Compound  Symmetry  experimental value  Theory  Volume per atom [Å^3/atom]
Sc2ZnAl3Ge4  Pm  -  r2SCAN meta-GGA  19
Hf2SiAs3  P-4m2  -  r2SCAN meta-GGA  18
NdBrF2  P21/m  -  r²SCAN+rVV10  18
lanthanum gallium rhodium oxide La8Ga7RhO24  P-1  -  HSE06 hybrid DFT  12
Li-Mg-Al compound Li4MgAl  P3m1  -  r²SCAN+rVV10  18
neodymium gallium oxide Nd3GaO6  Cmc21  volume = 14.77 Å³/atom (diffraction)  HSE06 hybrid DFT  15
bismuth sulfate  C2/c  -  r2SCAN meta-GGA  14
TiNbC2  R-3m  -  r2SCAN meta-GGA  11